Bi1 P1 Se3 in P21/m by DFT (r2SCAN) → E_f -0.1 eV per atom
Li1 Rb1 S2 Zn1 in I-4m2 by hybrid DFT (HSE06) → V/N 22 Å^3/atom
tetragonal bismuth(III) oxybromide in P4/nmm by r2SCAN+D3(BJ) → m_e* 0.37 m0
Hf1 Mo1 S3 Te1 in P3m1, cell parameters taken from HfZrS3Te by DFT (r2SCAN) (remark: doubtful: the average over energy may be far from the value at the Fermi level itself, and can even change the other way) → density of states within about 0.2 eV of the Fermi energy 0.589 states/eV per atom
Cu4ZnCdSn2S8 in C2, -2% biaxial strain in the (001) plane by hybrid DFT (HSE06) → theoretical bandgap energy 1.4 eV
Li1 Os1 Sn1 V1 in F-43m by r2SCANh → theoretical E_g^dir 1.504 eV
elemental silicon in C2/m, +3.6% (010) biaxial strain by DFT (LDA) (remark: without LO-TO splitting) → highest Γ-point phonon frequency 506 cm^-1 [experimental value: unstrained Si (diamond cubic, Fd-3m): highest zone-centre phonon 520.4 cm⁻¹ (Raman spectroscopy)]
Ni3 Pt2 in I4/mmm by SevenNet-0 (machine-learned potential) → second-order elastic constant C44 106.8 GPa, isotropic Poisson ratio (VRH) 0.375, longitudinal wave velocity of the polycrystalline aggregate 4.640 km/s, polycrystalline shear wave velocity 2.073 km/s, Debye temperature derived from elastic moduli 298.5 K